First-principles data

ZrCoSb (F-43m), on the lattice of ZrCoBi / r2SCAN (remark: without LO-TO splitting) / highest zone-center phonon frequency 209 cm⁻¹
W (Im-3m) / SevenNet-l3i5 (machine-learned potential) / volume 16 Å³ per atom [expt.: volume 15.85 Å³/atom (298 K, diffraction)]
Al3Ga4N4As3 (Cm), lattice parameters set to Ga4Al3N4P3 values / LDA / density of states within about 0.4 eV of the Fermi level 0.068 states/eV per atom
W2Se3Te (P3m1), +1% (0001) biaxial strain, out-of-plane dimension fixed / rev-vdW-DF2 / calculated smallest direct gap 1.007 eV
Al3As2Sb (P3m1), +0.5% biaxial strain in the (10-10) plane / PBEsol (remark: doubtful) / mean electron effective mass 0.10 electron masses
TiHfPb2O6 (Amm2) / MACE-MPA-0 (machine-learned potential) (remark: without LO-TO splitting) / highest zone-center phonon frequency 761 cm⁻¹
B31 NiSi, under an applied pressure of 4 GPa / r2SCAN / lattice constant a 5.089 Å / lattice constant b 3.322 Å / lattice constant c 5.510 Å / density 6.188 g/cm³ / mean distance to the nearest neighbour 2.253 Å / shortest distance from Si to its first shell of neighbours 2.253 Å [expt.: NiSi (orthorhombic, Pnma) at ambient pressure: density 5.97 g/cm³ (calculated from X-ray lattice constants); NiSi (Pnma): a = 5.18, b = 3.34, c = 5.62 Å (diffraction, on the paper's own axes)]
demicheleite-(Cl) (BiSCl), under uniaxial strain of +1.5% in the [001] direction / optB88-vdW / energy relative to the unstrained cell 0.190 meV/atom / uniaxial stress, positive in tension 0.143 GPa
MnCd2SeTe2 (Imm2), -2% biaxial strain parallel to (001) / PBEsol (remark: doubtful: the gap is so narrow that the bands may be inverted) / mean electron effective mass 0.04 electron masses
FeAgC2O6 (R-3), under uniaxial strain of -3% in the [0001] direction / PBE0 (remark: not the ground state) / net magnetic moment 0.5 μB per atom
CsAuC2N2 (R-3) / SevenNet-0 (machine-learned potential) / shear modulus (Hill average) 4.49 GPa / Young's modulus (Hill average) 11.94 GPa / elastic constant C11 17.23 GPa / elastic constant C12 6.84 GPa / elastic constant C13 8.56 GPa / elastic constant C33 25.94 GPa
Ni5Fe2Mn3 (P4/mmm), +0.75% biaxial strain parallel to (001) / PBE / density of states within about 0.2 eV of the Fermi level 0.893 states/eV per atom / spin polarisation near the Fermi level -61.33 % / largest spin moment on one atom 3.491 μB / energy relative to the unstrained cell 0.602 meV/atom / mean in-plane stress, positive in tension 1.505 GPa
MnTe (P63/mmc), +2% uniaxial strain along [11-20], other dimensions held / LDA (remark: not the ground state) / density of states within about 0.2 eV of the Fermi level 1.220 states/eV per atom / mean Fermi velocity 2.868 10⁵ m/s / spin polarisation near the Fermi level -46.16 % / largest spin moment on one atom 3.257 μB [expt.: MnTe (P63/mmc): ordered moment 4.62 μB (for Mn, at 2 K, by neutron diffraction, on a single crystal)]
ZrPtS2Se2, sheet, +1.5% uniaxial strain along a shortest lattice vector / HSE06@PBE / calculated smallest direct gap 1.774 eV
PbZnSSe (P63mc) / rev-vdW-DF2 / formation energy -0.6 eV per atom
Ga5In3TeSe7 (Cm), +0.8% biaxial strain parallel to (100) / MACE-MPA-0+D3(BJ) (machine-learned potential) / volume 28 Å³ per atom